Simulation summary

Calculations on Sb2Se2S (Pnma) with r2SCAN+rVV10 yield a density of 5.30 g cm⁻³, an energy relative to the most stable decomposition products of 0 meV/atom and an E<sub>coh</sub> of 3.11 eV atom⁻¹.

With DFT (r2SCAN), we obtain for the (110) facet of tetragonal mercury beryllium sulfide (Hg<sub>3</sub>BeS<sub>4</sub>) (#121) a surface formation energy of 0.33 J/m².

Calculations on MgCd3S4 (P-43m) with derived from HSE06, and from the study of doping limits (r2SCAN+rVV10, against HSE06's band edges) yield a Fermi energy range ΔE<sub>F</sub> between the two doping limits of 3.06 eV.

With DFT (r2SCAN), we obtain for orthorhombic Dy-Co-Ga compound DyCoGa (#62) a current spin polarization P (majority minus minority) of 0.00 %, a lowest plasma frequency ω<sub>p</sub> along any direction of 1.89 eV, a maximum plasma frequency over all directions of 2.78 eV, a resistivity–mean free path product of 24.2 10⁻¹⁶ Ω m², a best-axis resistivity scaling figure of merit ρ<sub>0</sub> × λ of 18.4 10⁻¹⁶ Ω m² and a resistivity times electron mean free path along the axis where the product is largest of 35.8 10⁻¹⁶ Ω m².

Calculations on orthorhombic SrAu<sub>2</sub>(SO<sub>4</sub>)<sub>4</sub> (#70) with hybrid DFT (HSE06) yield an E<sub>form</sub> of -1.29 eV atom⁻¹.

With DFT (r2SCAN), we obtain for tetragonal ScZn<sub>15</sub>Ge<sub>16</sub>P<sub>32</sub> (#82) (remark: the magnetic order is undecided) a max. atomic moment of 0.24 μB and a magnetization of 0.01 T.

Calculations on orthorhombic Zr-Co-Cu compound ZrCoCu(112) surface (#74) with DFT (r2SCAN) yield a surface formation energy of 2.12 J/m².

With hybrid DFT (HSE06), we obtain for tetragonal CuInSiTe<sub>4</sub> (#82) a calculated band gap E<sub>g</sub> of 1.90 eV.

Calculations on monoclinic SrMo(PO<sub>4</sub>)<sub>2</sub> (#12) with r2SCAN+U yield an E<sub>form</sub> of -2.68 eV atom⁻¹.

Calculations on gamma2-Mn<sub>5</sub>Al<sub>8</sub> with DFT (r2SCAN) yield a max. atomic moment of 3.19 μB, a magnetization of 0.00 T, an absolute spin polarisation at the Fermi level of 0.00 % and an energy of the lowest non-ferromagnetic order relative to the ferromagnetic state of -29.8 meV per magnetic atom.

With DFT (r2SCAN), we obtain for L-Mg<sub>2</sub>NF a volume per atom of 10.9 Å3/atom. In experiments on it, the volume is 11.00 Å³/atom (diffraction).

With DFT (r2SCAN), we obtain for monoclinic zirconium tantalum carbide (ZrTa<sub>5</sub>C<sub>6</sub>) (#12) an elongation of the equilibrium crystal habit of 1, a flatness of the Wulff construction of 1, a surface energy weighted by Wulff facet area fractions of 1.733 J/m², a formation energy of a 5 nm nanoparticle of -0.573 eV atom⁻¹ and a sphericity of the equilibrium crystal shape of 0.81.

With DFT (r2SCAN), we obtain for orthorhombic lithium neodymium tin oxide (LiNdSn<sub>2</sub>O<sub>6</sub>) (#26) a bulk modulus B of 155 GPa.

With DFT (r2SCAN), we obtain for a neutral selenium vacancy (VSe) in orthorhombic tantalum palladium selenide (Ta<sub>2</sub>Pd<sub>3</sub>Se<sub>8</sub>) (#55) (Se-rich growth conditions) an E<sub>form</sub> of 2.15 eV.

With r2SCAN+U, we obtain for the (100) facet of monoclinic niobium tungsten oxide (NbWO<sub>5</sub>) (#15) a H<sub>2</sub>O adsorption energy at a metal or metalloid cation site of -1.18 eV, a CO adsorption energy at a metal or metalloid cation site of -0.51 eV and a cation-site adsorption energy of CO relative to that of H<sub>2</sub>O of 0.68 eV.

Calculations on pyrite-type RhTe<sub>2</sub>(100) surface with DFT (r2SCAN) (remark: on (100), O next to Te, H to Rh) yield an energy barrier for dissociating gaseous H<sub>2</sub>O on the surface (r²SCAN) of 1.22 eV, a r2SCAN activation energy for dissociation of adsorbed H<sub>2</sub>O of 1.44 eV, a transition-state energy E<sub>TS</sub> for dissociative adsorption of H<sub>2</sub>O (r²SCAN) of 1.217 eV and a r²SCAN co-adsorption energy of adjacent H<sub>2</sub>O fragments of 0.71 eV.

With DFT (r2SCAN), we obtain for trigonal SrPtTeO<sub>6</sub> (#149) a volume per atom of 14.2 Å3/atom.

Calculations on Mg6Se5S (C2/m) with hybrid DFT (HSE06) yield a calculated minimum direct band gap of 2.91 eV.

With DFT (r2SCAN), we obtain for tetragonal Ta-Mo compound TaMo<sub>2</sub> (#139) a density of 12.64 g cm⁻³, an energy relative to the most stable decomposition products of -7 meV/atom, an E<sub>coh</sub> of 6.59 eV atom⁻¹ and a DOS at E<sub>F</sub> of 0.37 per eV per atom.

With the study of adsorption in BEEF-vdW (on RPBE's structures), we obtain for orthorhombic Sr<sub>3</sub>Ni<sub>6</sub>Sb<sub>4</sub>As<sub>2</sub>(011) surface (#71) a σ<sub>BEEF</sub>-vdW(ΔE<sub>ads</sub>(C)) of 0.23 eV, a σ(E<sub>ads</sub>) of CH<sub>3</sub> from the BEEF-vdW ensemble of 0.17 eV and a BEEF-vdW ensemble uncertainty in the adsorption energy difference between C and CH<sub>3</sub> of 0.29 eV.

With DFT (r2SCAN), we obtain for monoclinic Pr-Ni-Ir compound Pr<sub>2</sub>NiIr (#11) a shear modulus of 25 GPa and an elastic modulus of 67 GPa.

Calculations on orthorhombic sodium tin sulfide (NaSn<sub>2</sub>S<sub>3</sub>) (#71) with r2SCAN+rVV10 yield a shear modulus of 30 GPa and an elastic modulus of 76 GPa.

With r2SCAN+rVV10, we obtain for ZnAl<sub>2</sub>O<sub>4</sub> spinel(110) surface an ionization potential (semilocal DFT) of 6.83 eV and a semilocal EA of 2.06 eV.

Calculations on orthorhombic Y-Sn compound Y<sub>3</sub>Sn<sub>4</sub> (#63) with DFT (r2SCAN) yield a bulk modulus B of 66 GPa.

Calculations on orthorhombic yttrium selenide (Y<sub>2</sub>Se<sub>3</sub>) (#70) with HSE06 with spin-orbit coupling where it matters, at 300 K yield a valence-band DOS effective mass m<sub>d</sub>* from HSE06 of 1.01 m₀.

Calculations on triclinic perovskite BiNiO<sub>3</sub> with r2SCAN+U yield an E<sub>form</sub> of -1.19 eV atom⁻¹.

With r2SCAN+rVV10, we obtain for hexagonal Zr<sub>5</sub>Sb<sub>3</sub>Se (#193) a shear modulus of 53 GPa and an elastic modulus of 139 GPa.

With DFT (r2SCAN), we obtain for the (010) facet of orthorhombic yttrium zirconium nitride (YZr<sub>2</sub>N<sub>3</sub>) (#71) a r2SCAN molecular adsorption energy of H<sub>2</sub> of -0.10 eV.

Calculations on tetragonal Cu<sub>2</sub>GaBSe<sub>4</sub> (#82) with r2SCAN+rVV10 yield a volume per atom of 19.1 Å3/atom.

Calculations on hexagonal magnesium indium nitride (MgIn<sub>2</sub>N<sub>2</sub>) (#194) with DFT (r2SCAN) yield a volume per atom of 14.5 Å3/atom.

Calculations on a native boron interstitial (B<sub>i</sub>) in orthorhombic nickel boride (Ni<sub>3</sub>B) (#62) with DFT (r2SCAN) yield a binding energy for single-B insertion of -0.33 eV, a partial atomic volume of a single added B atom of 7.3 Å³ and a ΔM<sub>tot</sub> of the cell on adding one B atom of 0.00 μB.

Calculations on Pb4SCl6 (Cm) with hybrid DFT (HSE06) yield a calculated band gap E<sub>g</sub> of 3.10 eV. Experimentally, Pb4SCl6 (Pb4SeBr6 type, Imm2) has an optical gap of 2.5 eV (reflection spectra).